{"compound": "SrSnTi2O6 (strontium tin titanium oxide)", "space_group": "Fm-3m", "method": "PBE", "formation energy [eV/atom]": -2.64}
{"compound": "Ta2O5", "space_group": "Pmmn", "expt.": "Ta2O5 (phase not stated): band gap 4.2 eV (300 K)", "method": "PBE", "calculated band gap [eV]": 2.21}
{"compound": "AuAl3", "space_group": "Fm-3m", "method": "r2SCAN", "remark": "doubtful", "density of states within about 0.2 eV of the Fermi level [states/eV per atom]": 0.314}
{"compound": "SiO2 (silicon(IV) oxide)", "space_group": "Fd-3m", "system": "+1.2% axial strain in the [001] direction", "expt.": "unstrained SiO2 (P42/mnm): optical gap 8.75 eV (single crystal, 290 K, optical absorption threshold)", "method": "r²SCAN+rVV10", "calculated smallest direct gap [eV]": 5.788}
{"compound": "NbMoN2", "space_group": "Pmm2", "system": "-3.6% biaxial strain in the (001) plane, other dimensions held", "method": "optB88-vdW", "density of states within about 0.2 eV of the Fermi level [states/eV per atom]": 0.376, "energy relative to the unstrained cell [meV/atom]": 80.69, "mean in-plane stress, positive in tension [GPa]": -36.30}
{"compound": "w-BN", "space_group": "P63mc", "expt.": "BN (F-43m): volume 5.91 Å³/atom (diffraction)", "method": "revPBE+D3(BJ)", "volume [Å³/atom]": 5.8}
{"compound": "ZrHfO4 (zirconium hafnium oxide)", "space_group": "I-4m2", "method": "PBE", "remark": "without LO-TO splitting", "highest zone-center phonon [cm-1]": 618}
{"compound": "NaPb2O6I", "space_group": "Fm-3m", "method": "HSE06@PBE", "calculated smallest direct gap [eV]": 4.236}